Task: estimate the PET-OMat-S (machine-learned potential) result for TiTaMoIr (F-43m).
Answer: average volume per atom 15.9 Å³ per atom

Experimentally, unstrained Cu2ZnSnS4 (I-4) has a volume of 20.02 Å³/atom (293 K, diffraction).
Q: What does PET-OMat-S (machine-learned potential) give for copper zinc tin sulphide (Ama2) (+0.8% strain applied along the [100] axis)?
A: The average volume per atom is 20.6 Å³ per atom.

Task: estimate the HSE06 result for VCoNi2Si8 (R-3m) (at 6 GPa).
Answer: average volume per atom 12.8 Å³ per atom

Q: What does PBEsol give for Cs2Ag2HfSe4 (C222)?
A: The average volume per atom is 30.4 Å³ per atom.

Q: What does PBEsol give for VNb5Sn2 (P-4m2) (ε_biax = +1.6% in the (100) plane)?
A: The average volume per atom is 18.0 Å³ per atom.

Task: estimate the MACE-MPA-0 (machine-learned potential) result for DyCuOSe (P4/nmm) (ε_biax = -1.5% in the (100) plane).
Answer: average volume per atom 16.2 Å³ per atom

Task: estimate the rVV10 result for W2VSnS8 (Imm2) (ε_biax = -0.75% in the (010) plane).
Answer: average volume per atom 19.4 Å³ per atom

Q: What does r2SCAN give for SrCr4Se8 (R-3m) (spins ferromagnetic)?
A: The average volume per atom is 25.3 Å³ per atom.

Q: What does vdW-DF3-opt1 give for ordered PbSe0.5Te0.5 (Pmn2_1)?
A: The average volume per atom is 31.5 Å³ per atom.

Task: estimate the PBEsol result for MoPSb (Cmc2_1) (ε_biax = -2.4% in the (100) plane).
Answer: average volume per atom 17.0 Å³ per atom

When CdS (F-43m) is measured, the volume is 24.81 Å³/atom (diffraction).
Task: estimate the LDA result for zinc-blende CdS (F-43m).
Answer: average volume per atom 24.1 Å³ per atom

Q: What does HISS give for Ni3AgSn2Sb (Cm) (ε_biax = +3% in the (100) plane)?
A: The average volume per atom is 17.4 Å³ per atom.

Task: estimate the PBEsol result for Fr2P3 (Fmmm).
Answer: average volume per atom 36.0 Å³ per atom

Q: What does GAM give for Eu2H3Cl (P-3m1)?
A: The average volume per atom is 17.6 Å³ per atom.

Q: What does SG4 give for In3Ga3P2As4 (P3m1) (ε_biax = +1.6% in the (11-20) plane)?
A: The average volume per atom is 24.9 Å³ per atom.

Q: What does PBEsol give for Co5Al3 (P3m1)?
A: The average volume per atom is 11.8 Å³ per atom.

Q: What does MACE-MPA-0 (machine-learned potential) give for LaAgW2O8 (I-4) (+1% uniaxial strain along [110])?
A: The average volume per atom is 14.6 Å³ per atom.

Task: estimate the EAM (force field) result for FePd2PtNi4 (P2/m).
Answer: average volume per atom 12.4 Å³ per atom

Task: estimate the MACE-MPA-0 (machine-learned potential) result for Nb3TaRu4 (P4/mmm).
Answer: average volume per atom 16.2 Å³ per atom

Task: estimate the PET-OMat-S (machine-learned potential) result for La6WO12 (R-3).
Answer: average volume per atom 16.3 Å³ per atom

Task: estimate the SOGGA11 result for SnSb2O6 (C2/c).
Answer: average volume per atom 13.3 Å³ per atom

Q: What does SevenNet-l3i5 (machine-learned potential) give for PtPdNi2SiGe3 (Pm) (-2.4% uniaxial strain along [001])?
A: The average volume per atom is 14.8 Å³ per atom.

Q: What does PET-MAD-S 1.6 (machine-learned potential) give for V3Ru3Ga2 (R3m)?
A: The average volume per atom is 13.5 Å³ per atom.

Task: estimate the r2SCAN+rVV10 result for AgNi3Cu2 (P-3m1).
Answer: average volume per atom 11.7 Å³ per atom

Q: What does r2SCAN give for Hf5RhRu4 (P4/mmm) (-2% biaxial strain in the (001) plane)?
A: The average volume per atom is 16.4 Å³ per atom.

Q: What does r2SCAN give for AuAsSe (P2_1/m)?
A: The average volume per atom is 20.8 Å³ per atom.

Task: estimate the PBEsol result for ordered Hf1.5Zr0.5C (Pm) (-1% strain applied along the [010] axis).
Answer: average volume per atom 16.0 Å³ per atom

When Bi3Se4 (R-3m) at ambient pressure is measured, the volume is 29.67 Å³/atom (diffraction).
Task: estimate the rev-vdW-DF2 result for Bi3Se4 (R-3m) (pressure: 0.5 GPa).
Answer: average volume per atom 28.7 Å³ per atom

Task: estimate the EAM (force field) result for TaCu5Au4 (C2/m).
Answer: average volume per atom 14.4 Å³ per atom

Task: estimate the MACE-MPA-0 (machine-learned potential) result for Ba2UCrO6 (P4/mmm) (P4/mmm ordering, 33% unlike pairs).
Answer: average volume per atom 15.2 Å³ per atom

Task: estimate the r2SCAN+D3(BJ) result for C7H3AtN4 (P21) (at 1.5 GPa).
Answer: average volume per atom 12.2 Å³ per atom

Task: estimate the rev-vdW-DF2 result for MnPdPtO6 (P-31c) (spins antiparallel between neighbouring (0001) planes).
Answer: average volume per atom 11.3 Å³ per atom